Calculated properties

r2SCAN predicts that Au4MoO4 [P2/c, monoclinic] has an average volume per atom of 14.9 Å³ per atom.
r2SCAN predicts that A15 Nb3Te has an average volume per atom of 18.3 Å³ per atom.
r2SCAN predicts that BiAlO3 [Pna21, orthorhombic] (NSP calculation) has an average volume per atom of 16.4 Å³ per atom.
r2SCAN predicts that Sc3MoN5 [P2/m, monoclinic] has an average volume per atom of 12.2 Å³ per atom.
r2SCAN gives BaCo2N2 [P-3m1, trigonal] an average volume per atom of 13.5 Å³ per atom.
r2SCAN predicts that YAl3N4 [Cmc21] has an average volume per atom of 11.3 Å³ per atom.
r2SCAN gives FeInTh2PO5 [P4/nmm, tetragonal] an average volume per atom of 16.0 Å³ per atom.
r2SCAN gives Ga3AlO6 [P-1, triclinic] an average volume per atom of 10.2 Å³ per atom.
r2SCAN predicts that TiAg7 [Fm-3m, cubic] has an average volume per atom of 17.5 Å³ per atom.
r2SCAN gives Sr3O(O2)3 [P63/mcm, hexagonal] an average volume per atom of 15.3 Å³ per atom.
r2SCAN predicts that Mn3PdSi [P212121] has an average volume per atom of 14.2 Å³ per atom.
r2SCAN predicts that AcMnN2 [Cmce, orthorhombic] has an average volume per atom of 15.1 Å³ per atom.
r2SCAN gives NdRu2O5 [Pnma, orthorhombic] (NSP calculation) an average volume per atom of 11.4 Å³ per atom.
r2SCAN predicts that Li2B3O4N [Pm, monoclinic] has an average volume per atom of 6.8 Å³ per atom.
r2SCAN+rVV10 gives Na2HgTe2 [I-42d, tetragonal] an average volume per atom of 30.3 Å³ per atom.
r2SCAN gives ThMnZnSi [Cmcm, orthorhombic] an average volume per atom of 19.2 Å³ per atom.
r2SCAN predicts that RuNb2O5 [P-1] has an average volume per atom of 13.9 Å³ per atom.
r2SCAN gives KMnTe2 [I-4m2, tetragonal] an average volume per atom of 33.6 Å³ per atom.
r2SCAN+rVV10 gives SrMo6Se5S [Pm, monoclinic] an average volume per atom of 22.0 Å³ per atom.
r2SCAN gives NbAuSn2 [Pmma, orthorhombic] an average volume per atom of 22.8 Å³ per atom.
r2SCAN+rVV10 predicts that SrSn6 [R-3m, rhombohedral] (NSP calculation) has an average volume per atom of 34.6 Å³ per atom.
r2SCAN predicts that Nb2V5MnSiB4 [Imm2, orthorhombic] has an average volume per atom of 11.4 Å³ per atom.
r2SCAN+rVV10 predicts that CuHgPCl [P21/c] has an average volume per atom of 21.8 Å³ per atom.
r2SCAN+rVV10 predicts that RuO3 [P21/c, monoclinic] has an average volume per atom of 10.8 Å³ per atom.
r2SCAN+U+rVV10 predicts that CrSn2O6 [P42/mnm, tetragonal] has an average volume per atom of 11.1 Å³ per atom.
When GdScO3 (Pnma) is measured, the volume is 12.47 Å³/atom (diffraction). r2SCAN gives GdScO3 [Pnma, orthorhombic] an average volume per atom of 12.5 Å³ per atom.
r2SCAN+rVV10 predicts that Si3BP5 [Cm, monoclinic] has an average volume per atom of 19.4 Å³ per atom.
HSE06 gives Sr2ZnCoO4 [P3121, trigonal] an average volume per atom of 15.2 Å³ per atom.
r2SCAN predicts that YAu3O6 [P-1, triclinic] has an average volume per atom of 13.5 Å³ per atom.
r2SCAN+rVV10 gives KAl2SbO6 [Cm, monoclinic] an average volume per atom of 11.6 Å³ per atom.
r2SCAN predicts that Y2TaO5 [Pnma, orthorhombic] has an average volume per atom of 13.1 Å³ per atom.
r2SCAN predicts that TbTiTaN4 [Pbca] has an average volume per atom of 11.5 Å³ per atom.